DFT results

compound	symmetry	case	method	remark	result	measured
orthorhombic K$_{2}$SI$_{3}$Br$_{3}$	Fmm2	-	PBEsol	without LO-TO splitting	highest zone-center phonon frequency 292 cm-1	-
orthorhombic MgCd$_{2}$SSe$_{2}$	Cmc2$_{1}$	-	r2SCAN	-	hole mass (harmonic mean over directions) 0.475 m_e	-
triclinic C$_{24}$H$_{22}$N$_{2}$O$_{4}$	P$\bar{1}$	at 1.5 GPa	PET-OMat-S+D3(BJ) (machine-learned potential)	-	volume 8.1 Å³/atom	C24H22N2O4 (P-1) at ambient pressure: volume = 9.49 Å³/atom (293 K, diffraction)
tetragonal Ta$_{8}$Ge	I4/mmm	on the lattice of Ta8In	r2SCAN	-	mean distance to the nearest neighbour 2.865 Å; mean distance from the Ge site to its 14 nearest neighbours 3.055 Å	-
monoclinic In$_{2}$Ga$_{3}$P$_{5}$	Cm	-2.4% uniaxial strain along [010]	r2SCAN	-	hole mass (harmonic mean over directions) 0.224 m_e; energy relative to the unstrained cell 5.161 meV/atom; uniaxial stress, positive in tension -3.062 GPa	-
tetragonal Lu$_{2}$Sc$_{3}$Ga$_{2}$N$_{7}$	I4mm	-	MACE-MPA-0 (machine-learned potential)	-	formation energy -1.33 eV/atom	-
tetragonal CaCuAs	I4$_{1}$md	-	MACE-MPA-0 (machine-learned potential)	-	formation energy -0.77 eV/atom	-
tetragonal Zn$_{2}$AlPN$_{4}$	I$\bar{4}$	-	optB88-vdW	-	formation energy -1.04 eV/atom	-
tetragonal UNi$_{2}$B$_{2}$C	I4/mmm	-	PBEsol	-	lattice constant a 3.446 Å; lattice constant c 10.46 Å; density 10.40 g/cm³; mean distance to the nearest neighbour 1.843 Å	-
tetragonal MnRu$_{5}$Si$_{4}$	P4/mmm	-	r²SCAN+SOC	not the ground state	net magnetic moment 0.38 μB/atom	-
monoclinic IrPd$_{5}$	C2/m	on the lattice of IrNi5	PBEsol	doubtful	density of states within about 0.2 eV of the Fermi level 1.167 states/eV per atom	-
monoclinic Ti$_{2}$ZrMoS$_{8}$	P2/m	-1.5% uniaxial strain along [100]	rVV10	-	density of states within about 0.4 eV of the Fermi level 0.420 states/eV per atom; spin polarisation near the Fermi level 5.07 %; largest spin moment on one atom 0.464 μB; energy relative to the unstrained cell 1.751 meV/atom; uniaxial stress, positive in tension -1.855 GPa	-